Calculations on ReW2SSe5 (Cm, No. 8) (biaxially strained by +1.5% in the (001) plane) with LDA yield a N(E) within ~0.2 eV of EF of 0.494 states/eV per atom.
With PBEsol+DMFT, we obtain for AlFe2Sc2 (Immm, No. 71) a calculated E_gap of 0.00 eV.
With GGA-PBEsol, we obtain for FeRbCl3 (Pm-3m, No. 221) (uniaxial strain ε = -1.5% along [001]) a crystallographic density Dx of 3.613 g cm⁻³, an average nearest-neighbour interatomic distance of 2.615 Å, a shortest Rb nearest-neighbour distance of 3.416 Å, a maximum distance from Rb to its first-shell neighbors of 3.449 Å and an average lateral strain of 0.459 %.
With r²SCAN, we obtain for NbWGe2Si2 (C2/m) a shortest Nb nearest-neighbour distance of 2.723 Å and a maximum distance from Nb to its first-shell neighbors of 2.728 Å.
With GGA-PBEsol, we obtain for Sb2Ga3P4As (R3m, No. 160) an atomic volume of 23.5 A^3/atom.
Calculations on C4H9N (P2_1/c, No. 14) (strained +4.5% in shear between [100] and [010]) with r2SCAN+rVV10 (remark: doubtful: the cell may not be fully relaxed) yield an electron effective mass m* of 1.25 mₑ.
With SevenNet-0 (machine-learned potential), we obtain for GaCdCuS3 (Cm, No. 8) (ordered, space group P1, 57% unlike pairs) an arithmetic mean of the Voigt and Reuss shear moduli of 22.12 GPa, an E_VRH of 59.29 GPa, a highest Γ-point phonon frequency of the simulation cell of 327.1 1/cm, a relative energy E_rel (reference: Cm ordering) of 10.81 meV atom⁻¹, a Poisson's ratio (Voigt–Reuss–Hill average) of 0.340 and an aggregate compressional wave velocity VP of 4.535 km s⁻¹.
With GGA-PBEsol, we obtain for Ga8CoY2 (P4/mmm, No. 123) an atomic volume of 17.4 A^3/atom.
With optB88-vdW, we obtain for ordered Ti0.25Zr0.75SSe (P3m1, No. 156) (remark: doubtful: it includes the strain energy of another functional's geometry) an E_form of -1.41 eV atom⁻¹.
Calculations on Cd3STe2 (Imm2, No. 44) with SOGGA yield an atomic volume of 30.4 A^3/atom.
Calculations on CH3Cl (P2_1/c, No. 14) (at 2 gigapascals) with rVV10 yield a lowest zone-center optical phonon frequency (negative if imaginary) of 57.46 1/cm.
With HSE12, we obtain for Ni12PtFeCo4 (P-1, No. 2) (uniaxial strain ε = +2% along [100]) a calculated E_gap of 0.00 eV.
With GGA-PBEsol, we obtain for ordered Sn0.125Ge0.5625Si0.3125 (R3m, No. 160) an atomic volume of 23.2 A^3/atom.
With MS2, we obtain for LaRbO2 (R-3m, No. 166) a calculated E_gap of 3.66 eV.
With TPSS, we obtain for SnTa2S2Se4 (P3m1, No. 156) (remark: doubtful: it includes the strain energy of another functional's geometry) an E_form of -0.58 eV atom⁻¹.
Calculations on trirutile TiLi2F6 (at 6 gigapascals) with HSE06 yield a calculated minimum direct band gap of 6.793 eV.
Calculations on Sn4Ni (P3_121, No. 152) with GGA-PBEsol yield an E_form of -0.13 eV atom⁻¹.
With HSE06, we obtain for Ag3InSb2 (Cmcm) a N(E) within ~0.4 eV of EF of 0.328 states/eV per atom.
Calculations on InAgSb (I4mm, No. 107) with LDA+SOC yield a N(E) within ~0.2 eV of EF of 0.463 states/eV per atom and a Fermi velocity averaged over the Fermi surface of 7.842 10⁵ m/s.
Calculations on AuSe (I4/m, No. 87) with HSE06 yield a calculated E_gap of 0.00 eV. In experiments on AuSe (β, C2/m), the band gap is 0.7 eV (bulk).
With GGA-PBEsol, we obtain for BiAuSr (P4/nmm, No. 129) an atomic volume of 29.2 A^3/atom. Experiment gives BiAuSr (P63/mmc) a volume of 28.80 Å³/atom (diffraction).
With HISS, we obtain for CoLaGe (P4/nmm, No. 129) (nonmagnetic calculation) a N(E) within ~0.4 eV of EF of 0.508 states/eV per atom.
Calculations on CaMnF6 (Fm-3m) with r²SCAN (remark: doubtful) yield a hole eff. mass (directional harmonic avg.) of 5.509 mₑ.
With r²SCAN, we obtain for ordered Si0.5Ge0.5O2 (I-4, No. 82) (strained +5.4% in shear between [100] and [001]) an energy relative to the unstrained structure of 3.352 meV atom⁻¹ and a shear stress of 1.291 GPa.